Calculated properties

AgGaTe2 (C2, no. 5)
functional: optB88-vdW
theoretical energy band gap: 0.00 eV
lab value: AgGaTe2 (I-42d): band gap 1.15 eV

BiPTe2I2 (Pm, no. 6)
functional: PBEsol+D3
theoretical energy band gap: 0.69 eV

Ti3MoCN3 (Pmm2, no. 25)
functional: hybrid DFT (HSE06)
theoretical energy band gap: 0.00 eV

h-MgO (P63/mmc), +1.5% biaxial strain in the (11-20) plane, other dimensions held
functional: TPSSh
theoretical energy band gap: 4.17 eV
lab value: unstrained MgO (Fm-3m): band gap 7.7 eV (approximate)

Cu2TlAlSe2S2 (P1, no. 1)
functional: HSEsol
theoretical energy band gap: 1.08 eV

ordered Ga0.2Al0.8As (R3m, no. 160)
functional: SCAN0
theoretical energy band gap: 2.86 eV

NbRuMo4 (Cmm2, no. 35)
functional: r2SCAN+D3(BJ)-ATM+SOC
theoretical energy band gap: 0.00 eV

SnClI (C2/m, no. 12)
functional: B1WC
theoretical energy band gap: 2.97 eV

Sr2HfO4 (Pbam)
functional: N12-SX
theoretical energy band gap: 5.23 eV

K2Na2ZrSe4 (C2/m, no. 12)
functional: hybrid DFT (HSE06)
theoretical energy band gap: 1.83 eV

calcite-type MgCO3
functional: HSE06@PBE
theoretical energy band gap: 7.19 eV

ordered MgSe0.5Te0.5 (R-3m, no. 166), ε_[1-100] = -0.5%, uniaxial
functional: SOGGA11
theoretical energy band gap: 0.75 eV

MgCd2ZnO4 (R3m)
functional: optB86b-vdW
theoretical energy band gap: 0.24 eV

KAu2PSe4 (I222, no. 23), 6 GPa
functional: evGW0@r2SCAN
theoretical energy band gap: 0.81 eV

In2Si2O7 (Fd-3m, no. 227)
functional: OFR2
theoretical energy band gap: 2.07 eV

Au2Cu3 (I4/mmm, no. 139), 6 GPa
functional: DFT (r2SCAN)
theoretical energy band gap: 0.00 eV